According to LDA, Cr<sub>2</sub>NbO<sub>8</sub>Ti [Cmmm] has an electronic density of states near the Fermi level (within about 0.4 eV) of 0.304 states/eV per atom, a spin polarization near the Fermi level of 97.05 % and a largest atomic spin magnetic moment of 2.344 μB.
According to PBE, AlFeNiPt [F-43m] has a magnetic moment per atom of 0.85 μB per atom.
According to PBEsol, CNTaZr [P4/mmm] has a cell volume per atom of 11.4 Å3/atom.
At the PBE level, Pb<sub>3</sub>Se<sub>2</sub>Te [C2/c] ((100)-plane biaxial strain: -2.4%) shows a cell volume per atom of 31.1 Å3/atom.
According to PBEsol, GeO<sub>6</sub>PbW [P2] has a mean distance d<sub>avg</sub> of the 4 nearest atoms from the W site of 1.788 angstrom.
According to r2SCAN, CSi3O8 [Fmm2] has a ρ of 2.015 g/cm3, a mean nearest-neighbour distance of 1.502 angstrom, a lattice parameter a of 5.020 angstrom, a b-axis lattice constant of 12.39 angstrom, a c-axis lattice parameter of 11.89 angstrom and a mean distance d<sub>avg</sub> of the 4 nearest atoms from the C site of 1.374 angstrom.
According to revPBE+D3(BJ), ordered GaSb<sub>0.75</sub>As<sub>0.25</sub> [P-43m] (remark: doubtful) has an electronic density of states near the Fermi level (within about 0.2 eV) of 0.017 states/eV per atom.
According to revTPSS, CoPd [R-3m] (+1.5% uniaxial strain along [0001]) has an electronic density of states near the Fermi level (within about 0.2 eV) of 1.133 states/eV per atom, a mean Fermi velocity ⟨v<sub>F</sub>⟩ of 3.549 10⁵ m/s, a spin polarization near the Fermi level of -73.28 % and a largest atomic spin magnetic moment of 1.966 μB. As measured, unstrained CoPd (phase not stated) has an ordered moment of 1.97 μB (for Co, neutron diffraction).
At the PBEsol level, cubic antiperovskite GaNNi<sub>3</sub> shows an electronic density of states near the Fermi level (within about 0.2 eV) of 0.383 states/eV per atom.
At the PET-OMat-S (machine-learned potential) level, ordered In<sub>0.2</sub>Ga<sub>0.8</sub>Sb [R3m] (-0.5% axial strain in the [0001] direction) shows an E<sub>strained</sub> − E<sub>unstrained</sub> of 0.194 meV/atom and an applied uniaxial stress (σ > 0 for tension) of -0.394 GPa.
According to PBEsol, HINa<sub>2</sub>O [Pnma] has a ρ of 2.632 g/cm3, a mean nearest-neighbour distance of 1.891 angstrom, a lattice parameter a of 13.70 angstrom, a b-axis lattice constant of 6.771 angstrom, a c-axis lattice parameter of 5.167 angstrom and a mean distance d<sub>avg</sub> of the 2 nearest atoms from the Na site of 2.311 angstrom.
At the CHGNet 0.3.0 (machine-learned potential) level, AsFHg<sub>2</sub> [R3m] (remark: doubtful: it relaxed to a cell whose proportions differ from the given one's by over 8%) shows a cell volume per atom of 26.4 Å3/atom.
At the PBEsol level, monoclinic CoSb<sub>2</sub> [P2<sub>1</sub>/c] ((001)-plane biaxial strain: +1%) shows a cell volume per atom of 19.8 Å3/atom.
At the PBE level, Co<sub>4</sub>TaW [F-43m] (ferromagnetic (001) planes stacked antiferromagnetically) shows a ΔE vs. the FM-initialized calculation of 2.96 meV per Co atom.
According to PBEsol, AlAs<sub>3</sub>Ga<sub>5</sub>P<sub>3</sub> [Cm] (+2% axial strain in the [100] direction) has a theoretical minimum direct energy gap of 0.951 eV.
At the PET-MAD-S 1.6 (machine-learned potential) level, ordered Si<sub>0.5</sub>Sn<sub>0.5</sub> [P-3m1] shows a C44 of 24.08 GPa, a Poisson's ratio (Hill) of 0.296, a calculated Vickers hardness (empirical relation) of 3.898 GPa, a polycrystalline longitudinal sound velocity of 4.441 km s⁻¹, a transverse acoustic velocity v<sub>T</sub> in polycrystalline form of 2.390 km s⁻¹ and a Debye temperature derived from elastic moduli of 264.9 K.
At the LDA level, Cd4Te3Se [P-43m] shows a lattice parameter a of 6.324 angstrom, a ρ of 5.985 g/cm3, a mean nearest-neighbour distance of 2.691 angstrom, a minimum first-shell distance around Se of 2.642 angstrom and a maximum distance from Se to its first-shell neighbors of 2.642 angstrom.
According to PBE, WMo3C4 [Pmm2] (+1.6% biaxial strain in the (001) plane) has a cell volume per atom of 10.7 Å3/atom.
According to PBEsol, CoMnS<sub>2</sub> [R-3m] (-1% axial strain in the [0001] direction) has a magnetic moment per atom of 1.11 μB per atom.
According to WC, MoSi<sub>6</sub>TaV [P2] has a theoretical band gap E<sub>g</sub> of 0.00 eV.
According to PBE, LiCd [P-6m2] has a lattice parameter a of 3.099 angstrom, a c-axis lattice parameter of 4.794 angstrom, a ρ of 4.971 g/cm3 and a mean nearest-neighbour distance of 2.991 angstrom.
At the rSCAN level, Na2TaNbS6 [R3] shows a hole effective mass (harmonic mean over directions) of 0.961 m_0.
According to PBEsol, a 2D slab of ordered In<sub>0.5</sub>Ga<sub>0.5</sub>Se has a lattice parameter a of 3.862 angstrom, a mean nearest-neighbour distance of 2.554 angstrom, a z<sub>max</sub> − z<sub>min</sub> of the atomic positions of 5.093 angstrom, a minimum first-shell distance around Ga of 2.500 angstrom and a maximum distance from Ga to its first-shell neighbors of 2.606 angstrom.
According to PBEsol+U, Li2MnSiO4 [Fmm2] (+1% biaxial strain in the (100) plane) has a largest atomic spin magnetic moment of 3.984 μB.
At the SCAN level, InPd<sub>2</sub> [P6<sub>3</sub>/mmc] (at 6 gigapascals) shows an electronic density of states near the Fermi level (within about 0.2 eV) of 0.330 states/eV per atom.
According to PBEsol, Ga5P2As3 [R3m] (-4.5% biaxial strain in the (0001) plane, other dimensions held) has a hole effective mass (harmonic mean over directions) of 0.179 m_0, an E<sub>strained</sub> − E<sub>unstrained</sub> of 59.47 meV/atom and an average in-plane stress (σ<sub>xx</sub> + σ<sub>yy</sub>)/2 (tensile > 0) of -10.61 GPa.
At the LAK level, wurtzite Si<sub>0.5</sub>Ge<sub>0.5</sub> ((11-20)-plane biaxial strain: -1.2%) shows a cell volume per atom of 21.6 Å3/atom.
At the PBE0 level, alpha-PbO2-type O<sub>2</sub>Sn shows a theoretical band gap E<sub>g</sub> of 3.82 eV. Measurements on O2Sn (Pbcn) find a band gap of 3.74 eV (film, optical transmission).
According to HSEsol, a 2D slab of PbSe (remark: doubtful) has a conduction band minimum below the vacuum level of 2.58 eV.
According to LDA, Ru3Ir2Co [C2/m] (-0.5% biaxial strain in the (100) plane) has a magnetic moment per atom of 0.00 μB per atom.
According to PBE, TiVO4 [I-4m2] (-2.4% uniaxial strain along [001]) has an average strain perpendicular to the loading direction of 0.651 %.
According to r2SCAN, LiTaZr [P6<sub>3</sub>/mmc] has an electronic density of states near the Fermi level (within about 0.2 eV) of 1.374 states/eV per atom.